When cubic Th3TlN (space group Pm-3m, cubic) is calculated with DFT (r2SCAN), the K0 is 99 GPa.
When GaAl(PO4)2 (space group C2) is calculated with DFT (r2SCAN), the K0 is 15 GPa. When Al0.5Ga0.5PO4 (alloy, C2221) is measured, the bulk modulus is 19 GPa (synchrotron X-ray diffraction in a diamond anvil cell).
We ran DFT (r2SCAN) on cubic ReTeS (space group F-43m, cubic) and found that its K0 is 80 GPa.
When LuPt6AgB2 (space group P6/mmm) is calculated with DFT (r2SCAN), the K0 is 205 GPa.
When orthorhombic TiPtSi (space group Pnma, orthorhombic) is calculated with DFT (r2SCAN), the K0 is 204 GPa.
When monoclinic AlTaO4 (space group C2/m, monoclinic) is calculated with DFT (r2SCAN), the K0 is 202 GPa.
When orthorhombic MoCr2Si6 (space group C222, orthorhombic) is calculated with DFT (r2SCAN), the K0 is 215 GPa.
When monoclinic CoAsO4 (space group P2/c, monoclinic) (spin polarization neglected) is calculated with r²SCAN+U, the K0 is 255 GPa.
We ran DFT (r2SCAN) on hexagonal Ni2Bi2Sb (space group P6_3/mmc, hexagonal) and found that its K0 is 66 GPa.
We ran r²SCAN+U on trigonal Be3MnO5 (space group P31m, trigonal) and found that its K0 is 203 GPa.
We ran r²SCAN+rVV10 on rhombohedral Li2SnF6 (space group R-3, rhombohedral) and found that its K0 is 29 GPa.
When hexagonal TiNbS2 (space group P-6m2, hexagonal) is calculated with DFT (r2SCAN), the K0 is 169 GPa.
When rhombohedral Sr2AlTaO6 (space group R-3, rhombohedral) is calculated with DFT-PBE, the K0 is 168 GPa.
When cubic RbB6 (space group Pm-3m, cubic) is calculated with DFT (r2SCAN), the K0 is 138 GPa.
When orthorhombic ZrWCoB6 (space group Pmma, orthorhombic) is calculated with DFT (r2SCAN), the K0 is 283 GPa.
We ran DFT (r2SCAN) on tetragonal Ce6GdTh (space group I4mm, tetragonal) and found that its K0 is 17 GPa.
When orthorhombic EuCr2B6 (space group Immm, orthorhombic) is calculated with DFT (r2SCAN), the K0 is 211 GPa.
When tetragonal EuCr2Si2 (space group I4/mmm, tetragonal) is calculated with DFT (r2SCAN), the K0 is 80 GPa.
When triclinic CaBe2(BO3)2 (space group P-1, triclinic) is calculated with r²SCAN+rVV10, the K0 is 127 GPa.
When A15 Ta3Sb is calculated with DFT (r2SCAN), the K0 is 199 GPa.
When monoclinic LiTaPd2 (space group C2/m, monoclinic) (spin polarization neglected) is calculated with DFT (r2SCAN), the K0 is 117 GPa.
When rhombohedral RbNaO (space group R-3m, rhombohedral) is calculated with r²SCAN+rVV10, the K0 is 15 GPa.
We ran DFT-PBE on tetragonal Mo3Si2 (space group P4/mbm, tetragonal) (spin polarization neglected) and found that its K0 is 227 GPa.
We ran r²SCAN+rVV10 on trigonal RbMn3CrO8 (space group P-3m1, trigonal) and found that its K0 is 59 GPa.
When tetragonal SrCaRh4As4 (space group P4/mmm, tetragonal) is calculated with DFT (r2SCAN), the K0 is 79 GPa.
When cubic TiO (space group Pm-3m, cubic) is calculated with DFT-PBE, the K0 is 208 GPa.
We ran DFT-PBE on A15 V3Co and found that its K0 is 212 GPa.
When ThOs2 (space group Fd-3m) is calculated with DFT (r2SCAN), the K0 is 224 GPa.
We ran DFT (r2SCAN) on cubic GdRhH3 (space group Pm-3m, cubic) and found that its K0 is 136 GPa.
We ran DFT (r2SCAN) on LaCl (space group R-3m) and found that its K0 is 17 GPa.
When rhombohedral TlYTe2 (space group R-3m, rhombohedral) is calculated with r²SCAN+rVV10, the K0 is 36 GPa.
We ran r²SCAN+rVV10 on rhombohedral Na3Ag3W2O6F6 (space group R-3, rhombohedral) and found that its K0 is 63 GPa.